Simulation summary

Crystal  Space group  Case  Method  Remark  Result  experimental value
rhombohedral ordered GaTe0.5S0.5  #166  -  r2SCAN+rVV10  -  average DOS within approximately ±0.2 eV of the Fermi level 0.439 states/eV per atom; mean Fermi speed 8.222 10⁵ m/s  -
trigonal Tl2Al2SSe3  #156  -  PET-OMat-S+D3(BJ) (machine-learned potential)  -  cell volume per atom 26.1 Å³/atom  -
AgAuB4C4  P2/m  -  GGA-PBE  -  cell volume per atom 11.8 Å³/atom  -
cubic BaSrHf2O6  #225  -  TPSS  -  effective mass of electrons 0.44 m₀  -
β-gallium oxide  #12  ε_biax = +3% in the (100) plane  GGA-PBEsol  -  lattice parameter along the a axis 11.91 Å; b 3.142 Å; c-axis length 5.988 Å; ρ 5.754 g/cm³; ⟨d_NN⟩ 1.875 Å; shortest center-to-vertex distance in the Ga coordination polyhedron 1.856 Å  Ga2O3 (monoclinic beta, C2/m): a = 12.219, b = 3.04, c = 5.805 Å (ceramic, powder XRD, on the paper's own axes); unstrained Ga2O3 (β, C2/m): density = 5.95 g/cm³
orthorhombic Pb2AlNbO6  #25  -  HSE06 hybrid DFT  -  computed minimum direct band gap 2.287 eV  -
trigonal EuIr2As2  #154  -  PBE+U  -  cell volume per atom 21.0 Å³/atom  -
cubic VFeBi  #216  -  AM05  -  min. optical phonon freq. at Γ (imag. as negative) 194.1 1/cm  -
sinoite (disilicon dinitride oxide)  -  ε_biax = -3.6% in the (010) plane  PET-OMAD-S+D3(BJ) (machine-learned potential)  -  min. optical phonon freq. at Γ (imag. as negative) 97.89 1/cm  -
zinc-blende cadmium sulfide  #216  -  LAK  -  cell volume per atom 26.5 Å³/atom  volume = 24.81 Å³/atom (diffraction)
trigonal ordered AlSe0.75S0.25  #156  ε_biax = +2.4% in the (0001) plane  PBE+D3(BJ)  -  orientationally averaged effective hole mass (harmonic average) 0.427 m₀; energy difference ΔE with respect to the unstrained lattice 8.980 meV/atom; average of the two in-plane principal stresses (tension taken as positive) 2.575 GPa  -
monoclinic FeSnP2O8  #11  -  PBE+U  -  maximum local spin moment 3.760 μB  -
rhombohedral Hf5CN4  #166  -  SevenNet-l3i5 (machine-learned potential)  -  elastic tensor component C44 143.1 GPa; VRH Poisson's ratio 0.288; longitudinal wave speed c_L in a polycrystal 5.621 km s⁻¹; v_t (polycrystal) 3.067 km s⁻¹; elastic Debye temperature θ_D 446.6 K  -
orthorhombic ordered W0.75Mo0.25Se2  #44  ε_biax = -1.5% in the (010) plane  PET-OMat-S+D3(BJ) (machine-learned potential)  -  cell volume per atom 19.5 Å³/atom  -
cubic MgZnAl4O8  #216  ε_biax = +2.4% in the (001) plane  rigid-ion Morse (force field)  -  cell volume per atom 9.5 Å³/atom  -
cubic PbCaZrRuO6  #216  -  GGA-PBEsol  -  total magnetic moment per atom 0.20 μB/atom  -
hexagonal Gd2Au2GaAs  #187  -  GGA-PBEsol  -  total magnetic moment per atom 2.37 μB/atom  -
tetragonal Ag2PdH2  #139  -  GGA-PBEsol  -  ρ_0 × λ (∥ c) 33.09 10⁻¹⁶ Ω m²  -
H2SeO4  P212121  +0.5% uniaxial strain along [010]  HSE06@PBE  -  computed bandgap 5.67 eV  -
K2CaH2I2  P4/mmm  -  PBE+D3(BJ)  -  formation enthalpy -1.11 eV atom⁻¹  -
trigonal ScB3N4  #156  -  GGA-PBEsol  -  min. optical phonon freq. at Γ (imag. as negative) -43.70 1/cm; average ε_∞ 7.157; polarization-averaged long-wavelength refractive index 2.675  -
orthorhombic Cu2OBr2  #47  -  rev-vdW-DF2  -  total magnetic moment per atom 0.21 μB/atom  -
Fe5B2P  I4/mcm  -  DFT-LDA  -  average DOS within approximately ±0.4 eV of the Fermi level 1.079 states/eV per atom; spin polarisation near the Fermi level -33.97 %; maximum local spin moment 1.573 μB  ordered moment = 1.73 μB (tetragonal, for Fe, magnetization)
trigonal ordered ZnS0.5Se0.5  #156  -  GGA-PBEsol  -  computed minimum direct band gap 1.439 eV  -
orthorhombic PbAl2ZrO6  #44  ε_biax = -4.5% in the (010) plane  SevenNet-l3i5 (machine-learned potential)  -  cell volume per atom 10.5 Å³/atom  -
tetragonal HfTeF2  #123  -  PET-MAD-S 1.6 (machine-learned potential)  without LO-TO splitting  highest Γ-point phonon frequency 395 1/cm  -
AlAgO3  Pm-3m  -  GGA-PBEsol  without LO-TO splitting  highest Γ-point phonon frequency 775 1/cm  -
tetragonal SnWO5  #107  -  DFT-LDA  -  formation enthalpy -2.02 eV atom⁻¹  -
wurtzite zinc telluride  -  [0001] axis strained uniaxially by -2%  bond-order (force field)  without LO-TO splitting  highest Γ-point phonon frequency 244 1/cm  unstrained ZnTe (zinc blende, F-43m): highest zone-centre phonon = 177 cm⁻¹ (single crystal, 300 K, off-resonance Raman)
tetragonal ordered Sc0.5Ga0.5N  #123  -  GGA-PBEsol  -  lattice parameter along the a axis 3.086 Å; c-axis length 4.398 Å; ρ 5.659 g/cm³; ⟨d_NN⟩ 2.182 Å  -
BiSb3Te6  -  two-dimensional (2D) nanosheet, under an in-plane biaxial strain of +1%  PBE+D3(BJ)  -  effective mass of electrons 0.10 m₀  -
tetragonal InAl2P2As  #119  at the lattice parameters of InGa2P2As  PET-OMat-S (machine-learned potential)  -  G_VRH 38.38 GPa; Hill-averaged Young's modulus 96.70 GPa; elastic tensor component C11 126.5 GPa; elastic tensor component C12 26.19 GPa; elastic tensor component C13 49.30 GPa; elastic tensor component C33 101.2 GPa  -